Measurements on ScVO4 (I41/amd) find a volume of 11.79 Å³/atom (296 K, diffraction).
Task: estimate the r2SCAN+D3(BJ) result for scandium vanadate (space group Cmcm, no. 63).
Answer: cell volume per atom 12.8 Å³/atom

Q: What does PET-OMAD-S (machine-learned potential) give for AgAu4Ba2Bi3 (space group P-4m2, no. 115)?
A: The cell volume per atom is 26.9 Å³/atom.

In experiments on unstrained SiO2 (P3221), the volume is 12.56 Å³/atom (diffraction).
Task: estimate the non-SCC DFTB (tight binding) result for alpha-quartz silicon dioxide (space group P3_221, no. 154) ((0001) plane strained biaxially by -2%).
Answer: cell volume per atom 11.8 Å³/atom

Task: estimate the DFT-PBEsol result for Li2GaBO4 (space group I-4).
Answer: cell volume per atom 8.9 Å³/atom

Q: What does r2SCAN-L give for CuHfInPd (space group F-43m, no. 216) ((110) plane strained biaxially by +1.5%)?
A: The cell volume per atom is 17.3 Å³/atom.

Task: estimate the DFT (r2SCAN) result for Nb2Ru (space group I4/mcm, no. 140).
Answer: cell volume per atom 17.2 Å³/atom

Q: What does PET-OMat-S (machine-learned potential) give for ScAl2N3 (space group I-4m2) (-0.75% uniaxial strain along [100])?
A: The cell volume per atom is 11.9 Å³/atom.

Task: estimate the hybrid DFT (HSE06) result for MnPbRb2S4 (space group I-42m, no. 121) (remark: not the ground state).
Answer: cell volume per atom 28.1 Å³/atom

Experimentally, CoP (Pnma) has a volume of 11.66 Å³/atom (diffraction).
Q: What does DFT-PBEsol give for orthorhombic cobalt monophosphide?
A: The cell volume per atom is 11.1 Å³/atom.

Q: What does PET-OMat-S (machine-learned potential) give for CdMgTe3Zn (space group Cc, no. 9)?
A: The cell volume per atom is 33.4 Å³/atom.

Task: estimate the HSE06+D3(BJ) result for ordered W0.25Mo0.75Se2 (space group P-6m2, no. 187).
Answer: cell volume per atom 18.9 Å³/atom

Task: estimate the PET-OMat-S (machine-learned potential) result for In4Sc4Ti3Zr (space group C2/m, no. 12).
Answer: cell volume per atom 21.5 Å³/atom

Q: What does hybrid DFT (HSE06) give for Cu3Ir6MgZn2 (space group Cmm2, no. 35)?
A: The cell volume per atom is 13.8 Å³/atom.

Q: What does DFT-PBEsol give for Bi2PS3Sc6 (space group C2/m, no. 12)?
A: The cell volume per atom is 20.1 Å³/atom.

Q: What does MACE-MPA-0 (machine-learned potential) give for indium(I) selenide (space group P-3m1, no. 164) ((11-20) plane strained biaxially by -0.5%)?
A: The cell volume per atom is 28.4 Å³/atom.

Task: estimate the CAM-B3LYP result for AlHNNa (space group P6_3mc, no. 186).
Answer: cell volume per atom 11.2 Å³/atom